First-principles data

compound & space group & case & experimental value & method & remark & result \\
\hline
monoclinic In$_{2}$GaPAs$_{2}$ & Pm, No. 6 & - & - & r²SCAN-L & - & absorption edge at α = 10 μm⁻¹ 1.829 eV; R(589 nm) 39.47 %; refractive index at 589 nm 4.127; imaginary refractive index (589 nm) 0.991; refractive index at 193 nm 1.104; imaginary refractive index (193 nm) 2.480 \\
hexagonal ReCoGe & P$\bar{6}$2m, No. 189 & on the lattice of MnCoGe & - & DFT (PBEsol) & - & net magnetic moment μ 0.11 μB per atom \\
monoclinic BaCa$_{5}$O$_{6}$ & C2/m, No. 12 & - & - & rigid-ion Morse (force field) & - & modulus of rigidity (Hill average) 54.73 GPa; Hill-averaged Young's modulus 139.0 GPa; isotropic Poisson ratio (VRH) 0.270; longitudinal acoustic velocity (polycrystalline average) 6.521 km/s; polycrystalline shear wave velocity 3.661 km/s; Debye temperature (elastic) 495.2 K \\
trigonal HfPt$_{2}$S$_{6}$ & P$\bar{3}$1m, No. 162 & - & - & MACE-MPA-0+D3(BJ) (machine-learned potential) & - & elastic stiffness constant C$_{44}$ 10.32 GPa; isotropic Poisson ratio (VRH) 0.342 \\
hexagonal TiZnAl & P6$_{3}$/mmc, No. 194 & +2% uniaxial strain along [1-100], other dimensions held & - & DFT-LDA & - & energy relative to the unstrained structure 4.032 meV atom⁻¹; stress along the uniaxial loading direction (positive for tension) 4.620 GPa \\
tetragonal Cd$_{3}$Zn$_{2}$Se$_{5}$ & I$\bar{4}$m2, No. 119 & - & - & PET-OMAD-S (machine-learned potential) & - & K$_{0}$ 55 GPa \\
L12 AgCu$_{3}$ & Pm$\bar{3}$m, No. 221 & - & - & SevenNet-l3i5 (machine-learned potential) & - & longitudinal acoustic velocity (polycrystalline average) 4.373 km/s; polycrystalline shear wave velocity 1.995 km/s; Debye temperature (elastic) 281.8 K \\
VMo5 & Cmmm & - & - & DFT (PBEsol) & - & mean density of states in a window of roughly ±0.2 eV centred on E$_{F}$ 0.542 states/eV per atom; modulus of rigidity (Hill average) 117.6 GPa; Hill-averaged Young's modulus 307.8 GPa; isotropic Poisson ratio (VRH) 0.308; longitudinal acoustic velocity (polycrystalline average) 6.568 km/s; polycrystalline shear wave velocity 3.457 km/s \\
rhombohedral Zr$_{2}$IrRu$_{3}$ & R$\bar{3}$m, No. 166 & +1.5% biaxial strain in the (0001) plane & - & HSE06 hybrid DFT & - & calculated energy gap 0.00 eV \\
monoclinic V$_{2}$FeCo$_{3}$ & C2, No. 5 & - & - & PET-OMat-S (machine-learned potential) & without LO-TO splitting & ω$_{max}$(Γ) 320 cm-1 \\
tetragonal InGa$_{4}$PSb$_{4}$ & I$\bar{4}$, No. 82 & - & - & DFT (PBEsol) & - & K$_{0}$ 54 GPa \\
triclinic C$_{30}$H$_{12}$O$_{4}$ & P$\bar{1}$, No. 2 & at 2 GPa & C30H12O4 (P-1): optical gap = 2.2 eV (film, UV-vis absorption onset) & optB86b-vdW & - & calculated energy gap 1.38 eV \\
Li2SiTe3 & Imm2 & - & - & HSE06 hybrid DFT & - & calculated energy gap 0.87 eV \\
tetragonal MgBi$_{2}$O$_{6}$ & P4$_{2}$/mnm, No. 136 & - & a = 4.826, c = 9.719 Å (powder) & r2SCAN meta-GGA & - & a 4.846 Å; c 9.777 Å; density 7.785 g/cc; mean nearest-neighbour distance 2.085 Å; shortest center-to-vertex distance in the O coordination polyhedron 2.075 Å; d$_{max}$ from O to its first coordination shell 2.119 Å \\
trigonal Sn$_{3}$ZrS$_{3}$Se$_{5}$ & P3m1, No. 156 & - & - & HSE06 hybrid DFT & - & calculated minimum direct band gap 1.757 eV \\
trigonal In$_{2}$TiF$_{6}$ & P$\bar{3}$m1, No. 164 & +1.6% uniaxial strain along [1-100] & - & DFT (PBEsol) & - & energy relative to the unstrained structure -0.136 meV atom⁻¹; stress along the uniaxial loading direction (positive for tension) -0.110 GPa \\
tetragonal NbRh & P4/mmm, No. 123 & - & - & DFT (PBEsol) & - & enthalpy of formation -0.43 eV/atom \\
orthorhombic V$_{6}$MoMn & Cmmm, No. 65 & - & - & r2SCAN meta-GGA & - & a 5.929 Å; unit-cell edge length b 11.96 Å; c 2.964 Å; density 7.213 g/cc; mean nearest-neighbour distance 2.544 Å \\
monoclinic C$_{14}$H$_{8}$S$_{6}$ & P2$_{1}$/c, No. 14 & at 2 GPa & - & rVV10 & - & minimum optical phonon frequency ω$_{min}$ at the Γ point (imaginary modes negative) 17.74 cm-1 \\
SnTiTe4 & P2/m & - & - & r²SCAN+rVV10 & - & enthalpy of formation -0.46 eV/atom \\
tetragonal PdPtAgZn & I4/mmm, No. 139 & - & - & PET-OMAD-S (machine-learned potential) & - & enthalpy of formation -0.32 eV/atom \\
rhombohedral TaZrCN & R$\bar{3}$m, No. 166 & - & - & DFT-LDA & doubtful: it includes the strain energy of another functional's geometry & enthalpy of formation -1.31 eV/atom \\
ScNbMnFe & P-43m & - & - & DFT (PBEsol) & - & mean density of states in a window of roughly ±0.4 eV centred on E$_{F}$ 0.994 states/eV per atom; spin polarisation of the electronic states near the Fermi level -17.93 %; maximum spin magnetic moment on a single atom 0.271 Bohr magnetons; energy per atom referenced to the F$\bar{4}$3m atomic arrangement -19.59 meV atom⁻¹ \\
CsCl-type TiAu & - & at 2.5 GPa & - & HSE06 hybrid DFT & doubtful & net magnetic moment μ 0.66 μB per atom \\